First-principles data

- monoclinic KBaBi2Nb3O12 [No. 8]: r2SCAN formation energy per atom -2.55 eV/atom
- (0 0 1) tetragonal LiTa3Ru4 surface [No. 139]: r2SCAN surface energy 2.67 J/m^2
- monoclinic LaWO4Cl [No. 14]: r2SCAN formation energy per atom -2.89 eV/atom
- β-gallium(II) sulfide: optB86b-vdW average volume per atom 21.9 A^3/atom; vs experiment: volume = 21.57 Å³/atom (diffraction)
- YCuOTe [P4/nmm]: HSE06 calculated band gap E_g 2.14 eV
- Ti2WB5 [Cmcm]: r2SCAN calculated density 7.73 g/cm³, signed distance to the hull of all other phases (positive above) 3 meV/atom, E_coh per atom 6.96 eV/atom, electronic density of states at the Fermi level N(E_F) 0.21 per eV per atom
- LaSe2 [P21/c]: HSE06 calculated band gap E_g 0.74 eV; vs experiment: LaSe2 (P21/c): band gap = 1.06 eV (film, optical transmission)
- orthorhombic LaCoC2 [No. 38]: r2SCAN bulk modulus B_0 155 GPa